DFT results

Compound & Space group & System & Functional & Remark & Result & experiment \\
\hline
cupric oxide (CuO) & P6$_{3}$mc, hexagonal & - & DFT (r2SCAN) & - & density of states within about 0.4 eV of the Fermi level 1.055 states/eV per atom & - \\
L12 Ni$_{3}$Pt & - & neutral C$_\text{i}$, supercell of 32 atoms & DFT (PBE) & - & largest shift of a host atom 0.055 Å & - \\
Ga$_{2}$BSbAs$_{2}$(11$\bar{2}$0) surface & P3m1, trigonal & film thickness 3.9 Å & r²SCAN+D3(BJ)-ATM & - & calculated band gap 1.53 eV & - \\
MgSnP2 & I-42d & - & DFT (PBE) & - & lattice constant a 5.935 Å; lattice constant c 11.60 Å & - \\
BaSrO$_{2}$(11$\bar{2}$0) surface & R$\bar{3}$m, rhombohedral & film thickness 3.8 Å & DFT (PBE) & - & mean distance to the nearest neighbour 2.340 Å; distance between the film's outermost nuclei 1.960 Å; shortest distance between two atoms 2.320 Å & - \\
CaMnSi & P4/nmm, tetragonal & - & DFT (PBEsol) & - & formation energy -0.38 eV per atom & - \\
tin disulfide (SnS$_{2}$) & Fd$\bar{3}$m, cubic & (001) face, film thickness 10.5 Å & HSE06@PBE & - & electron affinity 4.78 eV & SnS2 (2H polytype, hexagonal layered, P-3m1): electron affinity 4.16 eV (single crystal, (001) face, 300 K, IPES and XPS secondary electron cut-off) \\
TiSiC$_{2}$ & R3m, rhombohedral & (0001) biaxial strain ε$_{∥}$ = -1%, ordered-cell indexing & DFT-LDA & - & calculated widest gap near the Fermi level 1.188 eV; calculated gap between filled and empty levels 1.188 eV & - \\
SnPbSSe & R3m, rhombohedral & neutral Sn$_\text{Pb}$, supercell of 28 atoms & DFT-LDA & doubtful: the k-points may have missed a band edge, or a crossing of bands & calculated gap between filled and empty levels 0.117 eV & - \\
SnSSe & Cm & sheet, 1 layer & PBEsol+D3(BJ) & - & formation energy -0.36 eV per atom & - \\
HfZrN$_{2}$ & P4/mmm, tetragonal & F$_\text{N}$ (next to 2 Hf and 4 Zr), (001)-oriented, in-plane biaxial strain of +1%, 1 of 16 sites doped & DFT (PBEsol) & - & lattice constant a 3.232 Å; lattice constant c 4.541 Å; mean distance from the doped site to its 6 nearest neighbours 2.463 Å; change in volume per atom 0.753 % & - \\
La$_{2}$PtAu & Amm2, orthorhombic & - & PET-OMat-S (machine-learned potential) & - & lowest optical phonon at the zone centre (negative if imaginary) 57.44 cm⁻¹ & - \\